Simulation summary

CaSn2S3 (calcium tin sulfide) (space group I4/mmm) by DFT-PBEsol => E_form -1.04 eV atom⁻¹
Y3Co2Ga (space group P4/mmm), -1.5% biaxial strain in the (001) plane by DFT-PBEsol => V/N 19.2 Å^3/atom
hexagonal diamond Sn by BLYP => V/N 39.6 Å^3/atom; vs measured: Sn (I41/amd): volume = 27.05 Å³/atom (diffraction)
InGaSe2Te (space group Cm), biaxially strained by -1.5% in the (001) plane by optPBE-vdW (remark: without LO-TO splitting) => highest Γ-point phonon frequency 277 cm^-1
NaNb3O8 (space group C2/c) by HISS => calculated bandgap energy 5.25 eV
YP5 (yttrium phosphide) (space group P21/m), uniaxial [010] strain of +0.8% by r2SCAN+D3(BJ)-ATM => V/N 20.2 Å^3/atom
Cu2TiAs2 (copper titanium arsenide) (space group P-3m1), fixed Cu2HfAs2 cell by SG4 (remark: without LO-TO splitting) => highest Γ-point phonon frequency 214 cm^-1
Ba3FeBi2O9 (barium iron bismuth oxide) (space group P-3m1), +2.25% shear, axes [11-20] and [1-100] by DFT-PBEsol => calculated bandgap energy 0.00 eV
CdS (space group I4/m) by CAM-B3LYP => V/N 30.5 Å^3/atom; vs measured: CdS (F-43m): volume = 24.81 Å³/atom (diffraction)
FrAuS (space group Cmcm) by DFT-PBEsol (remark: doubtful) => harmonic mean of the directional hole effective masses 0.265 m_0
Hf2Ti3NbN6 (hafnium titanium niobium nitride) (space group P-3m1) by PET-MAD-S 1.6 (machine-learned potential) => minimum optical phonon frequency ω_min at the Γ point (imaginary modes negative) 78.60 cm^-1
Y3CuZrS7 (space group P63mc) by DFT-HSE06 (remark: without LO-TO splitting) => highest Γ-point phonon frequency 401 cm^-1
In3GaSe3S (space group R3m) by HSE06+D3(BJ) => calculated bandgap energy 1.25 eV
Ti3W2Si2C7 (space group R3m) by DFT-r2SCAN => V/N 12.2 Å^3/atom
intermetallic LaAg2Al2 (space group I4/mmm), ε_biax = +1.5% in the (110) plane, all other strains zero by DFT-PBEsol => minimum optical phonon frequency ω_min at the Γ point (imaginary modes negative) 55.01 cm^-1
KNa3Te2 (space group P-4m2) by AM05 => V/N 35.9 Å^3/atom
MgBi2O4 (space group C2/m) by DFT-HSE06 => calculated bandgap energy 3.23 eV
InB3P4 (space group P-4m2) by RPA@r2SCAN => E_form -0.19 eV atom⁻¹
intermetallic TiNbNi2Zn2 (space group P-3m1), at 10 GPa by DFT-HSE06 => V/N 12.7 Å^3/atom
β-LiAl (space group Fd-3m), ε_biax = +2.25% in the (110) plane, all other strains zero by HSE12 (remark: doubtful: the k-mesh, or the interpolation on it, may be too coarse) => electronic DOS in a window of about ±0.2 eV centered on the Fermi energy 0.109 states/eV per atom
Rb2HfF6 (rubidium hafnium fluoride) (space group Fm-3m) by DFT-HSE06 => V/N 20.0 Å^3/atom; vs measured: Rb2HfF6 (P-3m1): volume = 17.43 Å³/atom (diffraction)
ZnGa2Te4 (zinc gallium telluride) (space group P-42m), fixed ZnAl2Te4 cell by DFT-r2SCAN => mean nearest-neighbour (NN) spacing 2.654 Å, ⟨dNN⟩ (Ga site, 4-fold coordination) 2.653 Å
Ta2WNi (space group P4/mmm) by EAM (force field) (remark: without LO-TO splitting) => highest Γ-point phonon frequency 214 cm^-1
SnPbCd2SeTe3 (space group Pm) by SevenNet-0 (machine-learned potential) => maximum zone-centre phonon frequency ω_max of the modelled cell 156.7 cm^-1, mixing enthalpy with respect to Pm Pb2Cd2SeTe3 and Pm Sn2Cd2SeTe3 -4.102 meV/atom
half-Heusler LiMgBi (space group F-43m) by WC => calculated bandgap energy 0.50 eV; vs measured: band gap = 0.4 eV (antifluorite type)
PtPd2Al (space group I4/mcm) by BEEF-vdW => V/N 15.2 Å^3/atom
SnPtO4 (tin platinum oxide) (space group Cmmm) by DFT-r2SCAN (remark: doubtful: the gap is so narrow that the bands may be crossed or inverted) => calculated bandgap energy 0.09 eV
TaMo2SiC4 (space group P3m1) by SevenNet-l3i5 (machine-learned potential) (remark: doubtful: it relaxed to a cell whose proportions differ from the given one's by over 8%) => V/N 12.4 Å^3/atom
intermetallic Ba2Mg3In (space group R-3m), fixed Ba2Mg3Al cell by DFT-r2SCAN => electronic DOS in a window of about ±0.2 eV centered on the Fermi energy 0.793 states/eV per atom
Zr4N3 (zirconium nitride) (space group Cmmm) by DFT-HSE06 => calculated bandgap energy 0.00 eV
TlBiS2 (space group R-3m) by r2SCANh => calculated min. direct gap 1.090 eV; vs measured: band gap = 0.4 eV
ordered Sn0.5Ge0.5Se2 (space group C2), uniaxial [100] strain of -1% by DFT-HSE06 => calculated min. direct gap 2.451 eV, strain energy 0.131 meV/atom, σ (uniaxial, tension positive) -0.134 GPa